Simulation summary

Q: What does r2SCAN give for a chlorine atom occupying a sulfur lattice site in a sheet of MoSSe (1/12 substitution)?
A: The lattice constant a is 3.266 Å, the height between the outermost atoms is 3.291 Å, the mean distance from the doped site to its 3 nearest neighbours is 2.510 Å and the change in area per atom is 0.978 %.

Q: What does r2SCAN give for an aluminum atom occupying a cadmium lattice site in stannite-type Cu2CdSnTe4 (1/4 substitution)?
A: The lattice constant a is 6.254 Å, the lattice constant c is 12.33 Å, the mean distance from the doped site to its 4 nearest neighbours is 2.653 Å and the change in volume per atom is -0.365 %.

Task: estimate the r2SCAN result for a silver atom occupying a zinc lattice site (site 5 of 5) in triclinic CdZn5S2Se4 (P1, #1) (1/10 substitution).
Answer: lattice constant a 4.023 Å, lattice constant b 6.938 Å, lattice constant c 10.56 Å, mean distance from the doped site to its 4 nearest neighbours 2.553 Å and change in volume per atom 1.074 %

Q: What does r2SCAN give for a nickel atom occupying a palladium lattice site in orthorhombic Hf2FePdCu2Al2 (Pmm2, #25) (1/4 substitution)?
A: The lattice constant a is 4.369 Å, the lattice constant b is 4.369 Å, the lattice constant c is 6.222 Å, the mean distance from the doped site to its 8 nearest neighbours is 2.650 Å and the change in volume per atom is -1.139 %.

Task: estimate the r2SCAN result for V substituting for Zn (site 1 of 3) in Cd3HgZn3Te7 (R3m) (1 in 9).
Answer: lattice constant a 4.510 Å, lattice constant c 77.42 Å, mean distance from the doped site to its 4 nearest neighbours 2.770 Å and change in volume per atom 0.466 %

Q: What does PBEsol give for orthorhombic EuF3?
A: The lattice constant a is 6.591 Å, the lattice constant b is 6.993 Å, the lattice constant c is 4.356 Å, the density is 6.913 g/cm³, the mean distance to the nearest neighbour is 2.336 Å and the shortest distance between two atoms is 2.333 Å.
Measurements on EuF3 (Pnma) find a = 6.616, b = 7.013, c = 4.392 Å (diffraction, on the paper's own axes) and a density of 6.78 g/cm³ (orthorhombic).

Task: estimate the r2SCAN result for a cobalt atom occupying a ruthenium lattice site in B2 RuAl (1/16 substitution).
Answer: lattice constant a 2.975 Å, mean distance from the doped site to its 8 nearest neighbours 2.554 Å and change in volume per atom -0.780 %

Q: What does r2SCAN give for a calcium atom occupying a strontium lattice site (site 2 of 2) in rhombohedral BaSr2Cu (R3m, #160) (1/14 substitution)?
A: The lattice constant a is 4.444 Å, the lattice constant c is 32.56 Å, the mean distance from the doped site to its 3 nearest neighbours is 2.963 Å and the change in volume per atom is -1.234 %.

Q: What does r2SCAN give for an iodine atom occupying a tellurium lattice site in tetragonal ordered PbS0.5Se0.25Te0.25 (P4mm, #99) (1/4 substitution)?
A: The lattice constant a is 4.382 Å, the lattice constant c is 12.56 Å, the mean distance from the doped site to its 6 nearest neighbours is 3.310 Å and the change in volume per atom is 0.896 %.

Q: What does r2SCAN give for Re substituting for Si in Ni3Si (Pm-3m) (25% Re)?
A: The lattice constant a is 3.497 Å, the mean distance from the doped site to its 12 nearest neighbours is 2.480 Å and the change in volume per atom is 2.871 %.

Q: What does r2SCAN give for an oxygen atom occupying a nitrogen lattice site in hexagonal HfN (P6_3/mmc, #194) (1/24 substitution)?
A: The lattice constant a is 3.141 Å, the lattice constant c is 5.438 Å, the mean distance from the doped site to its 6 nearest neighbours is 2.312 Å and the change in volume per atom is 0.045 %.

Task: estimate the r2SCAN result for a sulfur atom occupying a nitrogen lattice site (site 3 of 4) in trigonal Ta3Nb4C3N4 (P3m1, #156) (25% S substitution).
Answer: lattice constant a 3.029 Å, lattice constant c 20.70 Å, mean distance from the doped site to its 6 nearest neighbours 2.494 Å and change in volume per atom 5.776 %

Task: estimate the r2SCAN result for orthorhombic ZrPd2Si2 (Cmc2_1, #36).
Answer: lattice constant a 3.837 Å, lattice constant b 11.24 Å and lattice constant c 7.341 Å

Task: estimate the HSE06 result for tetragonal NaAcPb2S4 (I4/mmm, #139).
Answer: lattice constant a 5.968 Å, lattice constant c 12.01 Å, density 6.153 g/cm³, mean distance to the nearest neighbour 2.978 Å and shortest distance between two atoms 2.968 Å

Task: estimate the r2SCAN result for an indium atom occupying a copper lattice site (site 1 of 2) in kesterite Cu2ZnGeS4 (I-4, #82) (1/8 substitution).
Answer: lattice constant a 5.398 Å, lattice constant c 10.66 Å, mean distance from the doped site to its 4 nearest neighbours 2.478 Å and change in volume per atom 4.814 %

Task: estimate the r2SCAN result for Tl2CdGeSe4 (I-42m).
Answer: lattice constant a 8.107 Å, lattice constant c 6.788 Å, density 6.772 g/cm³, mean distance to the nearest neighbour 2.668 Å and shortest distance between two atoms 2.384 Å
As measured, Tl2CdGeSe4 (I-42m) has a = 8.014, c = 6.723 Å (tetragonal) and a density of 6.995 g/cm³ (tetragonal, calculated from X-ray lattice parameters).

Task: estimate the r2SCAN result for a mercury atom occupying an aluminum lattice site in hexagonal BaAlBO3F2 (P-62c, #190) (1/6 substitution).
Answer: lattice constant a 4.914 Å, lattice constant c 9.548 Å, mean distance from the doped site to its 5 nearest neighbours 2.204 Å and change in volume per atom 3.021 %

Task: estimate the r2SCAN result for a lithium substitutional in hexagonal close-packed Al (4.17% Li substitution).
Answer: lattice constant a 2.813 Å, lattice constant c 4.648 Å, mean distance from the doped site to its 12 nearest neighbours 2.821 Å and change in volume per atom -0.142 %

Q: What does r2SCAN give for orthorhombic Sr3In2Sn2 (Immm, #71)?
A: The lattice constant a is 4.622 Å, the lattice constant b is 5.009 Å, the lattice constant c is 20.66 Å, the density is 5.067 g/cm³, the mean distance to the nearest neighbour is 3.120 Å and the shortest distance between two atoms is 2.747 Å.

Task: estimate the r2SCAN result for hexagonal Sr2Zn6Ga3 (P-62m, #189).
Answer: lattice constant a 7.762 Å, lattice constant c 4.249 Å, density 5.818 g/cm³, mean distance to the nearest neighbour 2.676 Å and shortest distance between two atoms 2.520 Å

Q: What does r2SCAN give for a bromine atom occupying a tellurium lattice site (site 1 of 2) in monoclinic Sc4SnSbTe2 (P2/m, #10) (25% Br substitution)?
A: The lattice constant a is 7.190 Å, the lattice constant b is 4.151 Å, the lattice constant c is 7.235 Å, the mean distance from the doped site to its 6 nearest neighbours is 3.032 Å and the change in volume per atom is -0.668 %.

Q: What does r2SCAN give for cubic YZrZn2 (Fm-3m, #225)?
A: The lattice constant a is 6.879 Å.

Task: estimate the rVV10 result for a tantalum atom occupying a vanadium lattice site (site 1 of 2) in monoclinic ZrV2SnSe8 (P2/m, #10) (1/4 substitution).
Answer: lattice constant a 6.556 Å, lattice constant b 3.698 Å, lattice constant c 12.06 Å, mean distance from the doped site to its 6 nearest neighbours 2.636 Å and change in volume per atom 1.516 %

Q: What does r2SCAN give for hexagonal ScNi6Ge4 (P-6m2, #187)?
A: The lattice constant a is 6.745 Å and the lattice constant c is 3.642 Å.

Q: What does r2SCAN give for tetragonal CaMg4Au2 (P4_2/mnm, #136)?
A: The lattice constant a is 8.297 Å and the lattice constant c is 4.458 Å.

Q: What does r2SCAN give for trigonal HfPd3Al2 (P-3m1, #164)?
A: The lattice constant a is 4.441 Å and the lattice constant c is 10.98 Å.

Task: estimate the HSE06+D3 result for monoclinic ordered HfS1.5Te0.5 (C2/m, #12).
Answer: lattice constant a 25.73 Å, lattice constant b 3.704 Å, lattice constant c 6.376 Å, density 6.482 g/cm³, mean distance to the nearest neighbour 2.582 Å and β of the conventional cell 101.6 °

Task: estimate the PBEsol result for N substituting for O in CuAl2O4 (Fd-3m) (1 in 16).
Answer: lattice constant a 8.089 Å, mean distance from the doped site to its 4 nearest neighbours 1.927 Å and change in volume per atom 0.368 %

Task: estimate the PBEsol result for La substituting for Nb in ilmenite-type LiNbO3 (R-3) (1 in 8).
Answer: lattice constant a 5.338 Å, lattice constant c 14.25 Å, mean distance from the doped site to its 6 nearest neighbours 2.474 Å and change in volume per atom 4.023 %

Q: What does r²SCAN+D3(BJ) give for a bromine atom occupying a sulfur lattice site (site 1 of 3) in triclinic TeS (P1, #1) (8.33% Br substitution)?
A: The lattice constant a is 4.241 Å, the lattice constant b is 4.465 Å, the lattice constant c is 10.30 Å, the mean distance from the doped site to its 2 nearest neighbours is 2.973 Å and the change in volume per atom is 2.832 %.

Q: What does r2SCAN give for a zinc atom occupying an indium lattice site in cubic MgCu4In (F-43m, #216) (1/4 substitution)?
A: The lattice constant a is 6.953 Å, the mean distance from the doped site to its 16 nearest neighbours is 2.882 Å and the change in volume per atom is -1.400 %.

Task: estimate the r2SCAN result for tetragonal Sr2Pd4ZnSi3 (P-4m2, #115).
Answer: lattice constant a 4.350 Å and lattice constant c 9.903 Å